## CaLa2CoBi (P4/mmm, #123), neutral Ca on the La site (CaLa), 30-atom cell
HSE12 results
DOS within ~0.4 eV of E_F: 0.435 states/eV per atom

## AgTl3Te2 (P2_1/c, #14), neutral Tl on the Ag site (TlAg), 24-atom cell, from the pure elements
AM05 results
remark: doubtful: it includes the strain energy of another functional's geometry
formation energy E_f: 0.1 eV

## Hf6MnSn2 (P-62m), Bi substituting for Sn, 1 in 6
r2SCAN meta-GGA results
unit-cell edge length a: 7.925 Å
lattice parameter c: 3.445 Å
mean dopant-site bond length (CN = 11): 3.129 Å
relative change in volume per atom: 0.579 %

## MgCu6Al (P-6m2, #187), neutral Al on the Cu site (AlCu) (site 1 of 2), 24-atom cell, from the pure elements
WC results
remark: doubtful: it includes the strain energy of another functional's geometry
formation energy E_f: -0.1 eV

## W3MoS6Se2 (P-6m2)
DFT-LDA results
theoretical width of the largest electronic gap close to E_F: 0.226 eV
theoretical E_LUMO − E_HOMO: 0.226 eV

## Sc2CuS2Te2O14 (P-1)
HSE06 hybrid DFT results
net spin moment: 0.0 μ_B/atom

## BaMoSbO6(11-20) (P312, #149), 8.1 Å film
r2SCAN meta-GGA results
mean nearest-neighbour distance: 1.953 Å
separation of the film's two opposite outermost atomic planes: 7.769 Å
min. internuclear distance: 1.704 Å

## tetragonal YC2 (I4/mmm), (001) surface, 9.2 Å film
DFT (PBEsol) results
DOS within ~0.2 eV of E_F: 0.353 states/eV per atom

## Ir3Co4Pt (P4mm, #99)
PBEsol+DMFT results
maximum PM-phase persistent d-shell moment: 1.345 μ_B
maximum short-time (τ = 0) d-shell moment: 1.788 μ_B
quasiparticle mass renormalization: 2.454

## Rb2TaF2Br4 (C2/m, #12), Se replacing Br (SeBr) (site 2 of 2), 1 in 16
r2SCAN meta-GGA results
DOS within ~0.4 eV of E_F: 0.253 states/eV per atom

## CdGaSbSe (R3m), (11-20) surface, 15.1 Å film
DFT (PBEsol) results
E_surf: 0.4 J/m^2

## NbMo11Al4 (Amm2, #38)
mTASK results
DOS within ~0.4 eV of E_F: 0.359 states/eV per atom

## SrSbAsO6 (P312, #149), neutral interstitial Cu (Cu(i)), 27-atom cell, from the pure elements
DFT (PBEsol) results
formation energy E_f: 2.9 eV

## MgCd3Zn2S6, thin film exposing the (10-10) face, about 12 Å thick ({11-20} on the underlying hexagonal axes)
DFT (PBEsol) results
theoretical direct band gap: 2.083 eV

## NaBe4As3 (P4/mmm, #123), neutral interstitial H (H(i)), 64-atom cell
DFT (PBEsol) results
remark: doubtful: the moment doesn't fit the electron count, so bands are partly filled on this k-mesh
net μ_spin per cell: 0.819 μ_B
maximum spin magnetic moment on a single atom: 0.329 μ_B

## Nb5Si3 (I4/mcm, #140), Sc replacing Nb (ScNb) (site 3 of 3), 10% Sc
r2SCAN+SOC results
DOS within ~0.4 eV of E_F: 0.353 states/eV per atom

## Zr7TaC4N4 (Pm, #6), Hf replacing Zr (HfZr) (site 5 of 7), 7.14% Hf
r2SCAN meta-GGA results
unit-cell edge length a: 7.789 Å
unit-cell parameter b: 3.211 Å
lattice parameter c: 7.859 Å
mean dopant-site bond length (CN = 6): 2.282 Å
relative change in volume per atom: -0.247 %

## ordered HfSe1.5Te0.5 (P3m1, #156), Sb replacing Te (SbTe) (site 1 of 2), 1 in 8
HISS results
DOS within ~0.4 eV of E_F: 0.071 states/eV per atom

## Sc5Co4Ga(110) (P4/mmm, #123), 6.6 Å film
HSEsol results
DOS within ~0.2 eV of E_F: 0.379 states/eV per atom
spin polarization ratio near the Fermi energy: -9.35 %
maximum spin magnetic moment on a single atom: 1.733 μ_B

## Sn6AsTe3S2(010) (C2/m, #12), 12.7 Å film
DFT (PBEsol) results
E_surf: 0.3 J/m^2

## Y3Fe4Si4 (I-42m), Ti substituting for Y, 1 in 9
r2SCAN meta-GGA results
unit-cell edge length a: 7.103 Å
lattice parameter c: 6.901 Å
mean dopant-site bond length (CN = 8): 2.755 Å
relative change in volume per atom: -1.740 %

## TiIrSi (P31m), neutral Ti-on-Ir antisite, 27-atom cell
r2SCAN+SOC results
remark: doubtful: the average over energy may be far from the value at the Fermi level itself, and can even change the other way
DOS within ~0.4 eV of E_F: 0.551 states/eV per atom

## ZrIn3(100) (I4/mmm, #139), 4.2 Å film
r2SCAN+SOC results
DOS within ~0.2 eV of E_F: 0.779 states/eV per atom

## Pt8Ge(100) (I4/mmm, #139), 4.1 Å film
SCAN+rVV10 results
remark: doubtful: it includes the strain energy of another functional's geometry
E_surf: 2.5 J/m^2

## FeIr5 (Cm), (010) surface, 5.4 Å film
DFT (PBEsol) results
DOS within ~0.2 eV of E_F: 1.442 states/eV per atom
spin polarization ratio near the Fermi energy: 2.85 %
maximum spin magnetic moment on a single atom: 2.848 μ_B

## MgI2 (R-3m, #166)
rVV10 results
atomic volume: 35 Å^3/atom
experimental value: MgI2 (P-3m1): volume 34.18 Å³/atom (150 K, diffraction)

## chalcopyrite ZnSnN2(110) (I-42d, #122), 8.4 Å film
AM05 results
valence band maximum below the vacuum level: 5.2 eV

## CeYRh2P2 (Pc, #7)
optB88-vdW results
remark: doubtful: it includes the strain energy of another functional's geometry
formation energy from the elements: -1.3 eV/atom

## Pb7Se6Te (R-3m, #166), neutral vacancy on the Pb sublattice (VPb) (site 1 of 4), 42-atom cell, from the pure elements
HSE06 hybrid DFT results
remark: doubtful: it includes the strain energy of another functional's geometry
formation energy E_f: 2.5 eV

## ordered WS1.5Te0.5 (Cm, #8), two-dimensional (2D) nanosheet, 1 layer
HISS results
remark: doubtful
EA: 4.2 eV

## TiIrPdCu(110) (F-43m, #216), 10.7 Å film
rev-vdW-DF2 results
theoretical electronic band gap: 0.0 eV

## ZnBr2, two-dimensional (2D) nanosheet
r2SCAN meta-GGA results
theoretical width of the largest electronic gap close to E_F: 4.133 eV
theoretical E_LUMO − E_HOMO: 4.133 eV